DFT results

formula & symmetry & system & functional & remark & volume [Å³/atom] & measured \\
\hline
PdCuIn4 & I422 & - & DFT-PBEsol & - & 19.5 & - \\
Cs₂PbF₆ & No. 164 & 6 GPa & DFT-HSE06 & - & 17.3 & - \\
Y₄S₂TeSeH₄ & No. 12 & - & DFT-PBEsol & - & 16.0 & - \\
BaCaBiH & No. 187 & - & DFT-HSE06 & - & 29.5 & - \\
CdZn4Se2Te3 & R3m & +1% uniaxial strain along [1-100] & PET-OMat-S (machine-learned potential) & - & 28.5 & - \\
delafossite PtCoO₂ & - & - & DFT-r2SCAN & - & 10.3 & - \\
ScInCdSe₃ & No. 63 & - & DFT-r2SCAN & doubtful: this method may have relaxed the cell to another structure than the given one & 26.5 & - \\
α-CF₄ & No. 15 & 2 GPa & PET-OMAD-S+D3(BJ) (machine-learned potential) & - & 11.3 & CF4 (C2/c) at ambient pressure: volume = 13.32 Å³/atom (diffraction) \\
GaAlBSb3 & C2221 & - & DFT (LDA) & - & 24.0 & - \\
SrCaSb₂N₂ & No. 6 & - & DFT-r2SCAN & - & 22.5 & - \\
K₂LiScI₂Br₄ & No. 87 & - & DFT-PBEsol & - & 30.8 & - \\
AgCuCdSiSe₄ & No. 82 & uniaxially strained by +3.6% along [110] & DFT-r2SCAN & - & 24.2 & - \\
TaP & No. 62 & - & vdW-DF-cx & - & 15.9 & - \\
LaAgO & No. 129 & - & r2SCAN+D4 & - & 21.1 & - \\
B₇N₄P₃ & No. 119 & 1.5 GPa & DFT-PBEsol & - & 8.0 & - \\
InGaSb & No. 194 & - & rSCAN & - & 24.4 & - \\
SiSn & Cm & - & DFT-r2SCAN & - & 21.7 & - \\
LaLuNb₂O₈ & No. 8 & biaxial ε_∥ = -1%, (001) plane & DFT-PBEsol & - & 13.0 & - \\
GaBNP & No. 156 & biaxial ε_∥ = -4.5%, (101̄0) plane & vdW-DF-cx & - & 11.2 & - \\
TiVN & No. 156 & - & MACE-MPA-0 (machine-learned potential) & - & 11.4 & - \\
LaIBr2 & Cmc21 & - & SevenNet-l3i5+D3(BJ) (machine-learned potential) & - & 33.4 & - \\
m-LaNbO₄ & - & - & SevenNet-0 (machine-learned potential) & doubtful & 14.5 & volume = 13.95 Å³/atom (diffraction) \\
ScSeF & No. 12 & biaxial ε_∥ = +2.25%, (001) plane & HSE06+D3 & - & 18.3 & - \\
Ga₅Al₂SbAs₆ & No. 160 & uniaxially strained by +1% along [112̄0] & DFT-PBEsol & - & 23.7 & - \\
HfCo₂Ag & No. 123 & - & BLYP & - & 15.1 & - \\
Cd₃Zn₂Se₄Te & No. 44 & - & DFT-PBEsol & - & 26.6 & - \\
CsH2P & Cm & - & r2SCAN+D3(BJ) & - & 21.8 & - \\
In2Ge2S7 & Fd-3m & - & DFT-PBEsol & - & 20.3 & - \\
CSi3 & Cmcm & - & DFT-r2SCAN & - & 14.9 & - \\
MgZrIrCu & F-43m & - & DFT (LDA) & - & 15.6 & - \\
Pt3Pd & I4/mmm & +1.5% biaxial strain in the (001) plane & DFT-r2SCAN & - & 15.3 & - \\
hcp Ga & No. 194 & - & WC & - & 18.0 & Ga (Cmcm): volume = 18.63 Å³/atom (220 K, diffraction) \\